Calculated properties

Crystal; Space group; Case; Functional; Remark; Result; observed
SrBi2O6; P-31m; -; LDA; doubtful; calculated width of the largest electronic gap close to E_F 1.886 eV; optical gap 1.93 eV (diffuse reflectance)
CaAl2O4; P21/m; Br substituting for O (site 3 of 4), 1 in 16; RS-DDH; -; "calculated width of the largest electronic gap close to E_F 5.053 eV; calculated electronic gap between occupied and empty levels 2.438 eV; M_tot per cell 1 Bohr magnetons; max. atomic spin moment m_s 0.108 Bohr magnetons"; -
Al2InP3; R3; neutral missing P atom (v_P) (site 1 of 4), supercell of 48 atoms; HSE06; -; "calculated width of the largest electronic gap close to E_F 1.655 eV; calculated electronic gap between occupied and empty levels 0.000 eV; M_tot per cell 1 Bohr magnetons; max. atomic spin moment m_s 0.084 Bohr magnetons"; -
alpha-FeBiO3; -; -; DD-RSH-CAM; -; "calculated width of the largest electronic gap close to E_F 4.262 eV; calculated electronic gap between occupied and empty levels 4.262 eV; max. atomic spin moment m_s 4.334 Bohr magnetons"; ordered moment 3.7 μB (perovskite, for Fe, neutron diffraction)
Be3ZnSe4; P-43m, cubic; B incorporated on the Zn sublattice, 1-in-8 replacement; PBEsol; -; "calculated width of the largest electronic gap close to E_F 2.445 eV; calculated electronic gap between occupied and empty levels 0.000 eV"; -
Zn6BeS4Te3; Cm; -; PBE0-1/3; -; "calculated width of the largest electronic gap close to E_F 3.235 eV; calculated electronic gap between occupied and empty levels 3.235 eV"; -
NaAgIn2Te4; I-4; neutral Na-on-Ag antisite, 32-atom cell; HSE06; -; "calculated width of the largest electronic gap close to E_F 1.601 eV; calculated electronic gap between occupied and empty levels 1.601 eV"; -
wurtzite ZnS; P63mc; Mo at the Zn position (Mo_Zn), 1 out of 18; HISS; doubtful; calculated width of the largest electronic gap close to E_F 2.159 eV; undoped ZnS (2H, P63mc): band gap 3.91 eV (2 K, gap at Gamma)
Sn2CN2O; Pccn; P at the N position (P_N), 1 out of 16; DD-RSH-CAM; -; "calculated width of the largest electronic gap close to E_F 2.165 eV; calculated electronic gap between occupied and empty levels 2.165 eV"; -
Na2AcYSe4; P2/m; -; r2SCAN0; -; "calculated width of the largest electronic gap close to E_F 3.885 eV; calculated electronic gap between occupied and empty levels 3.885 eV"; -
TiO2-II; Pbcn; -; PBE0; -; "calculated width of the largest electronic gap close to E_F 4.928 eV; calculated electronic gap between occupied and empty levels 4.928 eV"; TiO2 (Pbcn): band gap 3.18 eV (powder, nanostructure, valence-loss EELS and UV-VIS diffuse reflectance)
HfSr3Ge2O9; P-3m1; -; r2SCANh; -; "calculated width of the largest electronic gap close to E_F 4.152 eV; calculated electronic gap between occupied and empty levels 4.152 eV"; -
palmierite-type V2Sr3O8; -; Na at the Sr position (Na_Sr) (10-fold site), 1 out of 6; HISS; -; "calculated width of the largest electronic gap close to E_F 4.045 eV; calculated electronic gap between occupied and empty levels 0.056 eV; M_tot per cell 1 Bohr magnetons; max. atomic spin moment m_s 0.327 Bohr magnetons"; undoped V2Sr3O8 (R-3m): band gap 3.75 eV (powder, UV-vis diffuse reflectance)
NiLiSO4F; P-1; neutral missing O atom (v_O) (site 1 of 4), supercell of 32 atoms; HSE06; -; "calculated width of the largest electronic gap close to E_F 4.424 eV; calculated electronic gap between occupied and empty levels 4.424 eV; M_tot per cell 0.000 Bohr magnetons; max. atomic spin moment m_s 1.778 Bohr magnetons"; -
Fr3TeSe; P3; neutral missing Te atom (v_Te) (site 2 of 2), supercell of 30 atoms; HSE06; doubtful: a hybrid seldom loses a moment, so this one has probably kept a false state from its start; "calculated width of the largest electronic gap close to E_F 1.469 eV; M_tot per cell 0.000 Bohr magnetons; max. atomic spin moment m_s 0.000 Bohr magnetons"; -
Zn5HgS3Te3; P3m1; -; HSE06; -; "calculated width of the largest electronic gap close to E_F 0.309 eV; calculated electronic gap between occupied and empty levels 0.309 eV"; -